Simulation summary

[PBEsol] orthorhombic Li2SiO3 in Cmc21, orthorhombic, +2.4% [010] uniaxial strain: static dielectric constant = 6.5 [lab value: unstrained Li2SiO3 (Cmc21): static permittivity 6.7 (1 kHz to 10 MHz)]
[MS2] cubic TiWMn4 in F-43m, cubic: density of states within about 0.2 eV of the Fermi level = 1.220 states/eV per atom
[DD-PBE0] orthorhombic Al2TiO5 in Pnnm, orthorhombic, pressure: 10 GPa: calculated band gap = 6.75 eV
[HSE06] CoAu3 in Pm-3m (remark: not the ground state): formation energy = -0.06 eV per atom
[HSE06+D3(BJ)] C4H12Ge in Pnma: mean electron effective mass = 0.55 electron masses
[MACE-MPA-0 (machine-learned potential)] GaAl4Sb2As3 in I-4m2: lowest optical phonon at the zone centre (negative if imaginary) = 53.22 cm⁻¹
[HSE06] hexagonal CaHgAs in P63/mmc, hexagonal: calculated band gap = 0.00 eV
[HSE06] trigonal Au3CuInBi in P3m1, trigonal: calculated band gap = 0.00 eV
[PBEsol] monoclinic Sc3BiSeO5 in P21/m, monoclinic: formation energy = -2.68 eV per atom
[v2-sregTM] cubic MnGa4 in Im-3m, cubic, shear strain of +1.5% between the [110] and [001] directions (remark: not the ground state): density of states within about 0.2 eV of the Fermi level = 0.309 states/eV per atom, spin polarisation near the Fermi level = 56.70 %, largest spin moment on one atom = 0.899 μB [lab value: MnGa4 (Im-3m): ordered moment 0.8 μB (for Mn, at 1.5 K, by neutron powder diffraction, on a polycrystal)]
[HSE06] monoclinic NiTa2Se6 in C2/m, monoclinic, pressure: 0.5 GPa: calculated band gap = 0.00 eV
[r²SCAN] tetragonal LuAgOSe in P4/nmm, tetragonal: bulk modulus = 90 GPa
[TASK] trigonal CsMnBiCl6 in P312, trigonal (remark: doubtful): hole mass (harmonic mean over directions) = 5.927 m_e
[PET-OMAD-S+D3(BJ) (machine-learned potential)] trigonal AlGeS3 in P-31m, trigonal: volume = 18.9 Å³ per atom
[PBEsol] tetragonal ZrIr2SiGe in I4mm, tetragonal: density of states within about 0.4 eV of the Fermi level = 0.359 states/eV per atom
[r²SCAN+D3(BJ)] rhombohedral TeSe2 in R-3m, rhombohedral: volume = 27.5 Å³ per atom